Simulation summary

Calculations on NiTi in P-3, No. 147 (+2% (0001) biaxial strain) with r2SCAN yield a lattice constant a of 7.357 Å, a lattice constant c of 5.184 Å, a density of 6.553 g/cm³, a mean distance to the nearest neighbour of 2.483 Å, a shortest distance from Ni to its first shell of neighbours of 2.404 Å and a longest distance from Ni to its first shell of neighbours of 3.054 Å. In the lab, unstrained NiTi (P-3) shows a = 7.341, c = 5.27 Å (diffraction). In the lab, unstrained NiTi (phase not stated) shows a density of 6.4 g/cm³.
With PBEsol, we obtain for Co7Al2 in P-3m1 (spins ferromagnetic) a lattice constant a of 3.947 Å, a lattice constant c of 7.283 Å, a density of 7.884 g/cm³ and a mean distance to the nearest neighbour of 2.407 Å.
Calculations on Sr2RhCdN in P4/mmm, No. 123 (+1% uniaxial strain parallel to [001]) with r2SCAN yield a lattice constant a of 5.451 Å, a lattice constant c of 3.864 Å, a density of 5.852 g/cm³, a mean distance to the nearest neighbour of 2.531 Å, a shortest distance from Rh to its first shell of neighbours of 1.932 Å and a longest distance from Rh to its first shell of neighbours of 1.932 Å.
Calculations on Ga5NPAs3 in Cm, No. 8 (pressurized to 2 GPa) with HSE06 yield a lattice constant a of 12.57 Å, a lattice constant b of 3.800 Å, a lattice constant c of 9.283 Å, a density of 5.356 g/cm³, a mean distance to the nearest neighbour of 2.222 Å and a shortest distance from N to its first shell of neighbours of 1.962 Å.